At the hybrid DFT (HSE06) level, triclinic Cu$_{13}$Pd$_2$ (space group #2) (-1.5% biaxial strain parallel to (001)) shows a theoretical VBM–CBM gap of 0.0 eV. At the DFT (PBEsol) level, orthorhombic Al$_8$Ni$_2$PtIrCo$_4$ (space group #42) shows a theoretical VBM–CBM gap of 0.0 eV. At the mBJ level, anti-ReO3 Cu$_3$N ([001], [110] shear strain component = +3.6%) shows a theoretical VBM–CBM gap of 0.2 eV. Experiment gives unstrained Cu3N (anti-ReO3, Pm-3m) an optical gap of 1.92 eV (UV-vis absorption). At the DFT (PBEsol) level, cubic Ru$_3$PuC (space group #221) shows a theoretical VBM–CBM gap of 0.0 eV. At the hybrid DFT (HSE06) level, monoclinic Ag$_3$RbS$_2$ (space group #12) shows a theoretical VBM–CBM gap of 1.2 eV. At the hybrid DFT (HSE06) level, trigonal InNi$_2$PdSb (space group #156) (+3% biaxial strain in (0001), no Poisson relaxation) shows a theoretical VBM–CBM gap of 0.0 eV. At the DFT (r2SCAN) level, triclinic AuCs$_4$I$_2$Cl (space group #2) shows a theoretical VBM–CBM gap of 3.7 eV. According to revPBE0, trigonal Mg$_3$Pb$_3$SSe$_5$ (space group #156) ([0001], [1$\bar{1}$00] shear strain component = +3%) has a theoretical VBM–CBM gap of 1.6 eV. According to DFT (PBEsol), cubic FeRuBa$_2$O$_6$ (space group #225) (uniaxial strain ε = -0.75% along [111]) has a theoretical VBM–CBM gap of 0.0 eV. According to hybrid DFT (HSE06), In2Ga5P7 (space group R3m) has a theoretical VBM–CBM gap of 1.8 eV. At the HSE12s level, wurtzite InSb shows a theoretical VBM–CBM gap of 0.4 eV. Measurements on InSb (F-43m) find a band gap of 0.16 eV. At the HSE06+D3(BJ) level, Hf5S2Se4Te4 (space group P3m1) shows a theoretical VBM–CBM gap of 0.0 eV.